Simulation summary

- PbSn7S8 in R3, No. 146: r2SCAN+rVV10 magnetization M 0.0 μ_B/atom
- zinc telluride (ZnTe) in P42/mnm, No. 136: r2SCAN+rVV10 magnetization M 0.0 μ_B/atom
- ZnCrF4 in P21/c, No. 14: r2SCAN+U crystallographic density Dx 4.37 g cm⁻³, E_compound − E_competing phases 38 meV/atom
- (103)-oriented SbTeBr surface in Pnma, No. 62: r2SCAN+rVV10 (remark: perhaps lowered by a distortion) E_surf 0.3 J/m2
- AuTaSe in P-3, No. 147: r2SCAN+rVV10 volume 18 A^3/atom
- CuAu-ordered In0.5Al0.5As in P-4m2, No. 115: GW (G₀W₀@HSE06) calculated Eg 1.9 eV
- Ni2TiS4 in P2/m, No. 10: r2SCAN magnetization M 0.0 μ_B/atom
- Ni2NbO5 in Cc, No. 9: r2SCAN+U magnetization M 0.4 μ_B/atom
- Gd3O4 in P21/c, No. 14: r2SCAN volume 17 A^3/atom
- Ti2RhCu2Ge2Si2 in Cmcm, No. 63: r2SCAN magnetization M 0.0 μ_B/atom
- SrRu2O6 in P-31m, No. 162: r2SCAN largest atomic magnetic moment 1.41 μB, spontaneous magnetization 0.00 T, energy by which FM order is favored over the best competing order -206.7 meV per magnetic atom; vs observed: ordered moment = 1.4 μB (for Ru, roughly)
- NiPtGeO5 in P-1: r2SCAN+U largest atomic magnetic moment 1.68 μB, spontaneous magnetization 0.00 T, energy by which FM order is favored over the best competing order -1 meV per magnetic atom
- ZnGa2Te4 in I-42m: r2SCAN+rVV10 formation enthalpy -0.4 eV atom⁻¹
- La2LuB3N6 in P-1: r2SCAN+rVV10 volume 12 A^3/atom
- LuFeC in P42/mmc, No. 131: r2SCAN crystallographic density Dx 9.05 g cm⁻³, E_compound − E_competing phases 34 meV/atom, E_coh per atom 5.84 eV atom⁻¹, total density of states (TDOS) at EF 0.34 per eV per atom
- Lu2ZrO5 in C2/c, No. 15: r2SCAN magnetization M 0.0 μ_B/atom